First-principles data

SG4 run on monoclinic In2Al3P3As2 (Cm, #8) finished: calculated width of the largest electronic gap close to EF = 1.185 eV, calculated energy gap between occupied and unoccupied states = 1.185 eV
hybrid DFT (HSE06) run on trigonal CoSb2O6 (P-31m, #162) (remark: not the ground state) finished: calculated width of the largest electronic gap close to EF = 3.031 eV, calculated energy gap between occupied and unoccupied states = 3.031 eV, max. atomic spin moment ms = 2.775 μB [measured: CoSb2O6 (P42/mnm): optical gap 1.82 eV (powder, UV-visible spectroscopy), ordered moment 3.3 μB (powder, for Co, neutron diffraction)]